First-principles data

The (001) surface plane of NiSi (space group Pmmn) (18.7 Å thick) was studied in r²SCAN (remark: doubtful: it includes the strain energy of another functional's geometry), where its surface energy equals 2.02 J/m².

The (10-10) surface of hcp Al (space group P63/mmc) (19.7 Å film) was studied in MS2 (remark: doubtful: it includes the strain energy of another functional's geometry), where its surface energy equals 0.96 J/m². In experiments on Al (Fm-3m), the mean surface energy is 1.14 J/m² (at 23-32% of melting temperature, possibly oxidized surface, void annealing).

Within r²SCAN, CdZnGeSiO6 (space group Pc) is found to have a formation energy of -1.91 eV per atom.

The (100) surface plane of Ni2Pd3Co (space group C2/m) (6.4 Å thick) was studied in LDA, where its surface energy equals 1.90 J/m².

An ultrathin sheet of Bi2OS2 (space group P4/nmm) (1L) was studied in r2SCAN+D3(BJ), where its electron affinity equals 3.93 eV.

Within LDA, an ultrathin sheet of GeCrTe3 (space group R-3) (1L) is found to have a largest spin moment on one atom of 3.272 μB.

Within r²SCAN, the (101) surface plane of CoSc2 (space group I4/mcm) (10.5 Å thick) is found to have a density of states within about 0.2 eV of the Fermi level of 1.099 states/eV per atom.

Within PBEsol+D3(BJ), an ultrathin sheet of GaInSSe (space group R3m) (1L) (remark: doubtful) is found to have an ionization energy of 5.58 eV.

The neutral Si vacancy (site 7 of 15) in GeSi15 (space group Cm) (supercell size: 48 atoms, chemical potential limit: Si-rich) was studied in GGA-PBEsol (remark: doubtful), where its formation energy equals 2.68 eV.

Within rVV10, neutral antisite S on the Mo sublattice in MoVSTe3 (space group P3m1) (supercell of 24 atoms) is found to have a mean outward shift of the defect site's first shell of neighbours of 0.129 Å and a largest shift of a host atom of 0.209 Å.

Neutral antisite La on the Rb sublattice in LaRbS2 (space group R-3m) (referenced to the elemental phases, 28 atoms per supercell, biaxial ε∥ = -2% in (0001)) was studied in SevenNet-0 (machine-learned potential), where its formation energy equals -0.38 eV.

Within GGA-PBE, Ti at the Hf position in Ta2HfC3 (space group P-3m1) (site fraction 1/4) is found to have a substitution energy of 0.30 eV.

Within GGA-PBE, In substituting for Si in a sheet of SiTe2 (8.33% In) (remark: doubtful: the k-mesh, or the interpolation on it, may be too coarse) is found to have a density of states within about 0.4 eV of the Fermi level of 0.508 states/eV per atom.

Within PBE+D3(BJ), an ultrathin sheet of In2SeS (space group P-3m1) (1L) is found to have a mean distance to the nearest neighbour of 2.594 Å, a height between the outermost atoms of 5.284 Å and a lattice constant a of 3.936 Å.

Within r2SCAN+D3(BJ), an ultrathin sheet of black As (3-layer) is found to have an electron affinity of 4.12 eV.

Within GGA-PBEsol, HfZr2CN2 (space group P3m1) is found to have a density of states within about 0.4 eV of the Fermi level of 0.294 states/eV per atom.

Within GGA-PBEsol, PbSiGe2 (space group R3m) is found to have a lattice constant a of 4.168 Å, a lattice constant c of 20.77 Å, a density of 6.066 g/cm³, a mean distance to the nearest neighbour of 2.484 Å and a shortest distance between two atoms of 2.392 Å.

The (100) surface plane of TiHfO4 (space group Pmn21) (7.8 Å thick) was studied in TPSS (remark: doubtful: it includes the strain energy of another functional's geometry), where its surface energy equals 0.50 J/m².

The (11-20) surface plane of BiNaSe2 (space group R3m) (4.9 Å thick) was studied in HSE06@PBE, where its electron affinity equals 3.76 eV.

An ultrathin sheet of TiSeTe (space group P3m1) (3-layer) was studied in PBE+D3(BJ) (remark: doubtful), where its work function equals 4.76 eV.

Cd6Mg2Se4TeS3 (space group Cm) was studied in GGA-PBEsol, where its hole mass (harmonic mean over directions) equals 0.295 m_e and its energy of mixing from MgCd3Se2Te2 and MgCd3Se2S2 in the Pm structure equals -0.018 meV/atom.

Within GGA-PBE, scheelite-type VYO4 is found to have a mean electronic relative permittivity of 4.967, a long-wavelength refractive index (mean over directions) of 2.229 and a birefringence (extraordinary less ordinary index) of -0.108. As measured, VYO4 (I41/amd) has a size of the birefringence of 0.2268 (single crystal, at 589 nm, positive uniaxial). As measured, VYO4 (tetragonal, I41/amd) has a refractive index of 2.1 (single crystal, average index).

Within r²SCAN, the (010) surface plane of SnMgO2 (space group P21/m) (5.3 Å thick) is found to have an ionization energy of 4.64 eV.

RuMoSr4O8 (space group Cmmm) was studied in PET-MAD-S 1.6 (machine-learned potential), where its shear modulus (Hill average) equals 75.00 GPa, its Young's modulus (Hill average) equals 190.3 GPa, its highest zone-centre vibration of the computed cell equals 795.8 cm⁻¹ and its energy of mixing from Sr2RuO4 and Sr2MoO4 in the I4/mmm structure equals -70.06 meV/atom.

Within HSE06, FeC2N2Te2 (space group C2/m) is found to have a computed smallest direct gap of 2.575 eV.

The neutral Hf vacancy (6-fold site) in Hf3Si2 (space group P4/mbm) (supercell of 30 atoms) was studied in r²SCAN, where its density of states within about 0.4 eV of the Fermi level equals 0.614 states/eV per atom.

Within GGA-PBE, the neutral Hf vacancy (site 2 of 2) in VTiHf2O8 (space group Pm) (supercell of 24 atoms) (remark: doubtful) is found to have a net spin moment of the cell of 1.997 μB.

Within r²SCAN, BaS2 (space group Cmcm) is found to have a computed band gap of 1.42 eV. In the lab, BaS2 (C2/c) shows a band gap of 2.72 eV (nanostructure, diffuse reflectance).

Within rSCAN, the neutral Sn vacancy in SnGeO4 (space group Pmn21) (24-atom supercell, elemental reference states) (remark: doubtful: it includes the strain energy of another functional's geometry) is found to have a formation energy of 12.42 eV.

Within r²SCAN, TiSn3S4Te4 (space group C2/m) is found to have a density of states within about 0.4 eV of the Fermi level of 0.341 states/eV per atom.

Ti2WMoSi4 (space group Pmm2) was studied in GGA-PBE, where its volume equals 14.8 Å³ per atom.

Within MACE-MPA-0+D3(BJ) (machine-learned potential), spinel In2CdO4 (space group Fd-3m) is found to have a bulk modulus of 133 GPa.